DFT results

Task: estimate the DFT-PBEsol result for 4H-BaRuO3 (P63/mmc) (+3% biaxial strain in the (0001) plane).
Answer: lattice constant a 5.874 Å, lattice constant c 9.290 Å, density 6.852 g/cm³, mean distance to the nearest neighbour 2.180 Å, shortest distance from O to its first shell of neighbours 1.997 Å and longest distance from O to its first shell of neighbours 2.003 Å
In the lab, unstrained BaRuO3 (4H, P63/mmc) shows a = 5.73, c = 9.5 Å (ceramic).

Q: What does DFT-PBE give for Dy3FeGaS7 (P63)?
A: The lattice constant a is 9.470 Å and the lattice constant c is 6.210 Å.
In the lab, it shows a = 9.595, c = 6.111 Å (293 K, diffraction).

Task: estimate the DFT-PBE result for Au4BaBi2 (R-3m, #166) (-2% equibiaxial strain in (0001)).
Answer: lattice constant a 4.832 Å, lattice constant c 28.86 Å, density 11.47 g/cm³, mean distance to the nearest neighbour 2.955 Å, shortest distance from Bi to its first shell of neighbours 2.863 Å and longest distance from Bi to its first shell of neighbours 3.024 Å

Task: estimate the DFT-PBE result for Hf2InC MAX phase (P63/mmc) (+2.4% uniaxial strain along [1-100]).
Answer: lattice constant a 3.383 Å, lattice constant c 14.82 Å, density 11.10 g/cm³, mean distance to the nearest neighbour 2.497 Å, shortest distance from Hf to its first shell of neighbours 2.277 Å and longest distance from Hf to its first shell of neighbours 2.308 Å
In experiments on unstrained Hf2InC (MAX phase, P63/mmc), a = 3.3, c = 14.73 Å. In experiments on unstrained Hf2InC (P63/mmc), the density is 11.57 g/cm³ (theoretical density from lattice parameters).

Q: What does DFT-PBEsol give for GePd2 (P63/mmc, #194) (at 2.5 GPa)?
A: The lattice constant a is 4.255 Å, the lattice constant c is 5.523 Å, the density is 10.95 g/cm³, the mean distance to the nearest neighbour is 2.558 Å, the shortest distance from Ge to its first shell of neighbours is 2.457 Å and the longest distance from Ge to its first shell of neighbours is 2.818 Å.
In the lab, GePd2 (Fe2P type, P-62m) at ambient pressure shows a density of 10.69 g/cm³ (X-ray density).

Q: What does DFT-PBE give for a sheet of Hf2S3Se (+0.75% in-plane uniaxial strain perpendicular to the shortest lattice vector)?
A: The lattice constant a is 3.669 Å, the lattice constant b is 6.406 Å, the mean distance to the nearest neighbour is 2.572 Å, the height between the outermost atoms is 3.050 Å, the shortest distance from S to its first shell of neighbours is 2.542 Å and the longest distance from S to its first shell of neighbours is 2.561 Å.

Q: What does DFT-PBEsol give for GePdPtSi (Pm, #6) (under uniaxial strain of -3% in the [100] direction)?
A: The lattice constant a is 5.506 Å, the lattice constant b is 3.621 Å, the lattice constant c is 6.113 Å, the density is 10.96 g/cm³, the mean distance to the nearest neighbour is 2.443 Å and the shortest distance from Si to its first shell of neighbours is 2.395 Å.

Q: What does DFT-r2SCAN give for brownmillerite-type In2O5Sr2 (under uniaxial strain of +0.8% in the [100] direction)?
A: The lattice constant a is 16.02 Å, the lattice constant b is 6.060 Å, the lattice constant c is 5.833 Å, the density is 5.687 g/cm³, the mean distance to the nearest neighbour is 2.170 Å and the shortest distance from Sr to its first shell of neighbours is 2.492 Å.
Experiment gives In2O5Sr2 (Ima2) a = 15.84, b = 6.049, c = 5.81 Å (diffraction, on the paper's own axes).